Q: What does PET-OMat-S (machine-learned potential) give for Li₂AgBi intermetallic [F-43m]?
A: The volume is 20 Å³/atom.
Experiment gives it a volume of 19.10 Å³/atom (diffraction).

Q: What does r²SCAN+D3(BJ) give for Mo₂W₂S₇Se [Pm] (under biaxial strain of -1.6% in the (001) plane)?
A: The volume is 18 Å³/atom.

Q: What does PBE+U give for the lithium cobalt vanadium oxide Li₂CoV₃O₁₀ [Pm]?
A: The volume is 13 Å³/atom.

Q: What does MACE-MPA-0 (machine-learned potential) give for wurtzite BeO [P6₃mc] (under biaxial strain of -0.5% in the (0001) plane)?
A: The volume is 7 Å³/atom.
As measured, unstrained BeO (P63mc) has a volume of 6.90 Å³/atom (diffraction).